DFT results

Ag3In (No. 164) by DFT-LDA -> ΔHf 0.03 eV/atom
Au3W (No. 225) by PET-OMat-S (machine-learned potential) -> ΔHf 0.50 eV/atom
MoS2Se2Sn (No. 6) by PET-OMAD-S (machine-learned potential) (remark: doubtful: it includes the strain energy of another functional's geometry) -> ΔHf -0.33 eV/atom
LiNaNb2O6 (No. 146) by MACE-MPA-0 (machine-learned potential) -> ΔHf -2.60 eV/atom
Ge7Si (No. 146) by AM05 (remark: doubtful: it includes the strain energy of another functional's geometry) -> ΔHf 0.13 eV/atom
I-AuBr (I41/amd) by r2SCAN+D3(BJ) (remark: doubtful: it includes the strain energy of another functional's geometry) -> ΔHf -0.22 eV/atom [observed: AuBr (phase not stated): formation enthalpy -14 kJ/mol (298 K)]
CTaW (No. 156) by DFT-LDA (remark: doubtful: it includes the strain energy of another functional's geometry) -> ΔHf -0.37 eV/atom
rutile-type palladium difluoride (No. 136) by DFT-LDA (remark: doubtful: it includes the strain energy of another functional's geometry) -> ΔHf -1.20 eV/atom [observed: formation enthalpy -495 kJ/mol (at 298 K, by solution calorimetry)]
GeSi7 (C2/m) by r²SCAN -> ΔHf 0.01 eV/atom
BTaO4 (I41/amd) by GGA-PBEsol -> ΔHf -2.81 eV/atom
AlIn2Sb3 (No. 156) by LAK (remark: doubtful: it includes the strain energy of another functional's geometry) -> ΔHf -0.27 eV/atom
CrNaSe2 (No. 166) by GGA-PBE -> ΔHf -0.82 eV/atom
MoS6W (No. 103) by rev-vdW-DF2 -> ΔHf -0.44 eV/atom
C5NbTa4 (No. 166) by GGA-PBEsol (remark: doubtful: it includes the strain energy of another functional's geometry) -> ΔHf -0.66 eV/atom
3R-MoSSe by PET-MAD-S 1.6+D3(BJ) (machine-learned potential) -> ΔHf -0.91 eV/atom
N2OSiZr (No. 9) by MACE-MPA-0+D3(BJ) (machine-learned potential) -> ΔHf -1.80 eV/atom